In experiments on NiTiSb (F-43m), the volume is 16.87 Å³/atom (diffraction). Within r2SCAN, NiTiSb (space group F-43m, #216) is found to have a volume per atom of 17.3 Å3/atom. Experiment gives ZnSnAs2 (I-42d) a volume of 25.04 Å³/atom (diffraction). chalcopyrite ZnSnAs2 (space group I-42d) was studied in PBEsol, where its volume per atom equals 25.0 Å3/atom. Within r2SCAN0, bismuth tellurochloride (space group P6$_3$mc, #186) is found to have a volume per atom of 34.4 Å3/atom. Experimentally, KZn4(BO3)3 (P2/c) has a volume of 12.70 Å³/atom (diffraction). KZn4(BO3)3 (space group P2/c, No. 13) was studied in BEEF-vdW, where its volume per atom equals 13.3 Å3/atom. Measurements on Rh3Nb (Pm-3m) find a volume of 14.34 Å³/atom (diffraction). Within PET-MAD (a learned potential that was trained on r2SCAN), at its own relaxed structure and not DFT's, Rh$_3$Nb (space group Pm-3m, #221) is found to have a volume per atom of 14.5 Å3/atom. Experiment gives PtS (P42/mmc) a volume of 18.36 Å³/atom (diffraction). Within PBE, PtS (space group P42/mmc) is found to have a volume per atom of 19.1 Å3/atom. When TaCl4 (C2/m) is measured, the volume is 24.57 Å³/atom (diffraction). Within HSEsol, tantalum tetrachloride (space group C2/m, #12) is found to have a volume per atom of 26.9 Å3/atom. When CdCs2Ge3S8 (P212121) is measured, the volume is 28.32 Å³/atom (293 K, diffraction). CdCs$_2$Ge$_3$S$_8$ (space group P2$_1$2$_1$2$_1$, #19) was studied in LDA, where its volume per atom equals 25.9 Å3/atom.